Calculated properties

PW91 gives rhombohedral RuIr3O8 (space group R-3) (+3% biaxial strain in the (11-20) plane) a computed Eg of 0.00 eV.
DFT (PBEsol) gives rhombohedral Sn2PbSi (space group R3m) a computed Eg of 0.00 eV.
r2SCAN meta-GGA predicts that CoAgAl (space group I4mm) (-0.8% uniaxial strain along [001]) has a computed Eg of 0.00 eV.
HSEsol predicts that cubic NaAg3Li4S4 (space group P-43m) (+2% biaxial strain in the (001) plane) has a computed Eg of 1.92 eV.
DFT (PBEsol) gives Ti5C3Si2 (space group C2/m) (at 3 GPa) a computed Eg of 0.00 eV.
Experiment gives unstrained ScNbO4 (monoclinic wolframite-type, P2/c) a band gap of 4.8 eV (powder, UV-vis diffuse reflectance). GW (G0W0@PBE) predicts that tetragonal ScNbO4 (space group P-4m2) (on the lattice of AlNbO4) has a computed Eg of 3.05 eV.
HSE06@PBE predicts that monoclinic Hg2P3Cl (space group C2/c) has a computed Eg of 1.66 eV.
DFT (PBE) predicts that monoclinic ScBiO3 (space group Cm) has a computed Eg of 2.44 eV.
LDA (VWN) gives Ge2TeSe (space group R3m) (-3% biaxial strain in the (0001) plane) a computed Eg of 0.00 eV.
HSEsol gives orthorhombic AlBN2 (space group Pmmn) a computed Eg of 4.58 eV.
HSE06 hybrid DFT gives MoO2 (space group P42/mnm) (on the lattice of PbO2) a computed Eg of 0.00 eV.
In the lab, unstrained BN (hexagonal (h-BN), P63/mmc) shows a band gap of 5.8 eV (reflection). DFT (PBE) predicts that h-BN (-3% uniaxial strain along [11-20], other dimensions held) has a computed Eg of 3.64 eV.